Calculated properties

Crystal, Symmetry, Case, Functional, Remark, Result, experimental value
W3Nb5, No. 155, -, DFT (r2SCAN), -, V/N 17.6 Å³/atom, -
MoW4Nb, No. 12, at 2 GPa, hybrid DFT (HSE06), without LO-TO splitting, highest optical phonon frequency at Γ 283 cm-1, -
Au6BSn2, Fm-3m, -, AM05, -, V/N 17.8 Å³/atom, -
COS, R3m, -, rVV10, without LO-TO splitting, highest optical phonon frequency at Γ 1962 cm-1, "COS (R3m): highest zone-centre phonon 2004 cm⁻¹ (film, 65 K, infrared transmission at normal incidence)"
RhPdYMg, No. 216, -, DFT (r2SCAN), -, enthalpy of formation -0.76 eV/atom, -
ordered Ti1.5Zr0.5CAs, No. 156, on the lattice of Ti3TaC2As2, DFT (r2SCAN), -, average nearest-neighbor distance 2.284 Å; average distance from the Zr site to its 3 nearest neighbors 2.281 Å, -
Mn4Ca2N2AsP, No. 38, -, PET-OMat-S (machine-learned potential), not the ground state, V/N 13.4 Å³/atom, -
Pt2CaBP, No. 107, -, DFT (PBEsol), -, V/N 14.5 Å³/atom, -